Simulation summary

A (110) slab of InAs (about 13 Å thick, with P for the outermost As) was studied in DFT-LDA, where its conduction band minimum below the vacuum level equals 4.7 eV.

A two-dimensional structure of trigonal SnSSe (P3m1, trigonal) (1 layer) was studied in rev-vdW-DF2 (remark: doubtful), where its conduction band minimum below the vacuum level equals 5.6 eV.

Within GGA-PBE, the (010) surface of SnSiO4 (Cmmm) (6.4 Å film) is found to have a conduction band minimum below the vacuum level of 5.8 eV.

Within GGA-PBEsol, a (1 0 0)-oriented orthorhombic Ga$_{5}$P$_{4}$Sb surface (Imm2, orthorhombic) (8.0 Å film) is found to have a conduction band minimum below the vacuum level of 4.1 eV.

Within PBE+D3(BJ), a two-dimensional structure of gray As (1 layer) is found to have a conduction band minimum below the vacuum level of 3.7 eV.

As measured, the (110) surface of GaP (F-43m) has an electron affinity of 3.74 eV ((110) face, photoemission ionisation energy less the band gap). Within GGA-PBEsol, the (110) surface of zinc-blende GaP (F-43m) (11.7 Å film) is found to have a conduction band minimum below the vacuum level of 4.3 eV.

a (11-20)-oriented hexagonal MgZnO$_{2}$ surface (P-6m2, hexagonal) (8.8 Å film) was studied in DFT-LDA, where its conduction band minimum below the vacuum level equals 3.4 eV.

The (10-11) surface of Li2SnN2 (P-3m1) (5.0 Å film) was studied in GGA-PBEsol, where its conduction band minimum below the vacuum level equals 2.0 eV.

Experimentally, BN (cubic, F-43m) has an electron affinity of -0.3 eV. A two-dimensional structure of hexagonal BN (P-6m2, hexagonal) (1 layer) was studied in r2SCAN+rVV10, where its conduction band minimum below the vacuum level equals 0.9 eV.

a (0 1 0)-oriented monoclinic PdSeS surface (P2$_{1}$/c, monoclinic) (5.8 Å film) was studied in LAK, where its conduction band minimum below the vacuum level equals 4.6 eV.

a (1 1 0)-oriented zinc-blende ScN surface (8.6 Å film) was studied in r²SCAN, where its conduction band minimum below the vacuum level equals 1.9 eV.

Within HSE06@PBE, a (1 1 0)-oriented cubic Rb$_{2}$SiF$_{6}$ surface (Fm-3m, cubic) (12.2 Å film) is found to have a conduction band minimum below the vacuum level of 1.1 eV.

a (1 1 0)-oriented zinc-blende CdO surface (7.3 Å film) was studied in HSE, where its conduction band minimum below the vacuum level equals 4.9 eV.

Within LAK, a (10-10)-oriented hexagonal MgLiP surface (P-62m, hexagonal) (22.7 Å film) is found to have a conduction band minimum below the vacuum level of 3.1 eV.

Within PBE+D3(BJ), a two-dimensional structure of monoclinic Mo$_{2}$S$_{2}$SeTe (Pm, monoclinic) (2 layers) (remark: doubtful) is found to have a conduction band minimum below the vacuum level of 3.6 eV.

a (1 1 0)-oriented NaCl-type LiH surface (8.5 Å film) was studied in r²SCAN, where its conduction band minimum below the vacuum level equals 0.8 eV.

a (0 0 1)-oriented tetragonal Ba$_{2}$TiO$_{4}$ surface (I4/mmm, tetragonal) (13.5 Å film) was studied in GGA-PBE, where its conduction band minimum below the vacuum level equals 1.4 eV.

a (0 0 1)-oriented monoclinic MgSiO$_{3}$ surface (C2/m, monoclinic) (11.0 Å film) was studied in DFT-LDA, where its conduction band minimum below the vacuum level equals 3.7 eV.

a (0001)-oriented rhombohedral GaAlO$_{3}$ surface (R-3, rhombohedral) (8.9 Å film) was studied in PBE+D4, where its conduction band minimum below the vacuum level equals 3.2 eV.

A (0 1 0)-oriented surface of cerussite (PbCO$_{3}$) (Pnma, orthorhombic) (7.9 Å film) was studied in GGA-PBE, where its conduction band minimum below the vacuum level equals 3.2 eV.

A two-dimensional structure of monoclinic TlGeF$_{3}$ (P2$_{1}$/m, monoclinic) (2 layers) was studied in rev-vdW-DF2, where its conduction band minimum below the vacuum level equals 2.6 eV.

a (11-20)-oriented trigonal GaAl$_{2}$AsSb$_{2}$ surface (P3m1, trigonal) (6.4 Å film) was studied in revPBE, where its conduction band minimum below the vacuum level equals 4.6 eV.

Within PBE0@PBE, a (0 1 0)-oriented orthorhombic CaZnF$_{4}$ surface (Cmmm, orthorhombic) (7.1 Å film) is found to have a conduction band minimum below the vacuum level of 2.4 eV.

A (100) slab of BaHCl (about 9 Å thick) was studied in PBE+D3(BJ), where its conduction band minimum below the vacuum level equals 1.2 eV.

a (10-10)-oriented trigonal K$_{2}$Pb$_{2}$Si$_{2}$O$_{7}$ surface (P-3, trigonal) (5.0 Å film) was studied in HSE06+D3(BJ), where its conduction band minimum below the vacuum level equals 1.3 eV.

Within GGA-PBEsol, a (10-10)-oriented trigonal Sn$_{3}$STe$_{2}$ surface (P-3m1, trigonal) (15.0 Å film) is found to have a conduction band minimum below the vacuum level of 4.2 eV.

Experimentally, HfO2 (phase not stated) has an electron affinity of 2.5 eV. a (0 0 1)-oriented rutile HfO$_{2}$ surface (P4$_{2}$/mnm, tetragonal) (4.9 Å film) was studied in HSE06@PBE, where its conduction band minimum below the vacuum level equals 1.9 eV.

A two-dimensional structure of AgP$_{2}$BiSe$_{6}$ was studied in DFT-LDA (remark: doubtful), where its conduction band minimum below the vacuum level equals 4.6 eV.

Within GGA-PBEsol, a (0 1 0)-oriented monoclinic Cd$_{2}$Zn$_{2}$Se$_{3}$Te surface (Cm, monoclinic) (4.2 Å film) is found to have a conduction band minimum below the vacuum level of 3.4 eV.

a (1 1 0)-oriented chalcopyrite-type ZnSnSb$_{2}$ surface (8.9 Å film) was studied in r2SCAN+rVV10, where its conduction band minimum below the vacuum level equals 4.5 eV.

Within PBE+D3(BJ), a two-dimensional structure of monoclinic YCl$_{3}$ (C2/m, monoclinic) (1 layer) is found to have a conduction band minimum below the vacuum level of 3.3 eV.

Within r²SCAN, a (1 0 0)-oriented tetragonal BiSi$_{2}$NbO$_{8}$ surface (I-4m2, tetragonal) (10.2 Å film) is found to have a conduction band minimum below the vacuum level of 4.7 eV.